Calculated properties

crystal  space group  case  method  result  measured
In2Al4AsPSb4  Cm  -  PET-OMAD-S (machine-learned potential)  volume 28.1 Å³ per atom  -
Au2CuAlTe4  Aem2  -  LDA  DOS within ~0.4 eV of EF 0.530 states/eV per atom  -
MgBi2O6  C2/m  -  PBEsol+U  volume 14.3 Å³ per atom  -
PdAgZnAl  P-43m  -  MACE-MPA-0 (machine-learned potential)  Voigt–Reuss–Hill shear modulus 27.59 GPa; Young's modulus (Voigt–Reuss–Hill average) 76.36 GPa; maximum phonon frequency at Γ (simulation cell) 254.7 cm-1; energy relative to the F-43m ordering -9.904 meV per atom; ν_VRH 0.384; longitudinal wave velocity of the polycrystalline aggregate 4.195 km s⁻¹  -
Ca2Lu3ScO8  Cm  -  r2SCAN  formation energy from the elements -3.65 eV atom⁻¹  -
La5YAs6  C2/m  -  SevenNet-0 (machine-learned potential)  bulk modulus B0 64 GPa  -
HfZrB  P21/m  ordered P21/m structure with 64% unlike-atom pairs  r2SCAN  calculated density 9.370 g/cm^3; average nearest-neighbour interatomic distance 2.478 Å; lattice parameter a 5.518 Å; unit cell dimension b 3.180 Å; c-axis lattice parameter 11.48 Å; angle β between the conventional lattice vectors a and c 99.04 deg  -
La4Bi3Te  P2/c  ε_biax = +1% in the (100) plane  MACE-MPA-0 (machine-learned potential)  volume 36.8 Å³ per atom  -
Mg2HgCdTe4  P3m1  -  SCAN  formation energy from the elements -0.66 eV atom⁻¹  -
NiCdF6  R-3  -  mBJ  harmonic mean of the directional hole effective masses 4.591 m_0  -
C6H8N10O10  P-1  -  HSE06+D3  lattice parameter a 6.683 Å; unit cell dimension b 6.758 Å; c-axis lattice parameter 8.186 Å; calculated density 1.841 g/cm^3; average nearest-neighbour interatomic distance 1.202 Å; shortest center-to-vertex distance in the H coordination polyhedron 1.020 Å  a = 6.713, b = 6.77, c = 8.138 Å (173 K, X-ray diffraction, on the paper's own axes)
mercuric chloride (HgCl2)  Pnma  ε_biax = +3% in the (100) plane  GW (G0W0 from PBE)  computed energy gap 5.33 eV  unstrained HgCl2 (Pnma): band gap 4.4 eV